Calculated properties

Q: What does DD-RSH-CAM with spin-orbit coupling give for rhombohedral barium tantalum oxide (Ba₃Ta₂O₈) [R3̄m]?
A: The calculated VBM–CBM gap is 7.66 eV.

Task: estimate the hybrid DFT (HSE06) result for monoclinic lanthanum iridium oxide (La₂IrO₆) [P2₁/c].
Answer: calculated VBM–CBM gap 2.00 eV

Task: estimate the DFT (r2SCAN) result for trigonal BaCu₂GeS₄ [P3₁21].
Answer: calculated VBM–CBM gap 1.46 eV
As measured, it has a band gap of 2.47 eV (powder).

Task: estimate the r2SCAN0 result for orthorhombic calcium magnesium tin oxide (Ca₂₄Mg₇SnO₃₂) [Fmmm].
Answer: calculated VBM–CBM gap 4.00 eV

Q: What does hybrid DFT (HSE06) give for rhombohedral Al₄C₃ [R3̄m]?
A: The calculated VBM–CBM gap is 2.16 eV.
Experiment gives it a band gap of 3.0 eV (approximate value).

Task: estimate the r2SCAN+rVV10 result for tetragonal barium sulfide (Ba₂S₃) [I4₁md].
Answer: calculated VBM–CBM gap 1.80 eV

Task: estimate the HSEsol result for triclinic Al₄Cu₈In₄PTe₁₅ [P1].
Answer: calculated VBM–CBM gap 0.00 eV

Q: What does hybrid DFT (HSE06) give for monoclinic Ga₂O₇Si₂ [P2₁/c]?
A: The calculated VBM–CBM gap is 5.83 eV.